First-principles data

r²SCAN predicts that MoCoB (Pnma) has a calculated energy band gap of 0.00 eV. r²SCAN gives KSrBAs₂O₈ (Cc) a calculated energy band gap of 4.82 eV. HSE06+D3 gives zinc-blende mercury telluride a calculated energy band gap of 0.00 eV. Experimentally, it has a band gap of 0.0 eV (zincblende, 298 K, zero-gap, direct). r²SCAN gives Mg₂CdS₃ (Cmc2₁) a calculated energy band gap of 3.20 eV. HSE06 gives Ba₂La₂ZnW₂O₁₂ (R3̄) a calculated energy band gap of 4.75 eV. In experiments on Ba2La2ZnW2O12 (R-3), the band gap is 3.75 eV (powder, diffuse reflectance). HSE06 predicts that TmCrB₄ (Pbam) (remark: 4f levels left out) has a calculated energy band gap of 0.00 eV. r²SCAN gives Hf₄C₃ (R3̄m) a calculated energy band gap of 0.00 eV. HSE06 predicts that AgSbTe (Pnma) has a calculated energy band gap of 0.17 eV.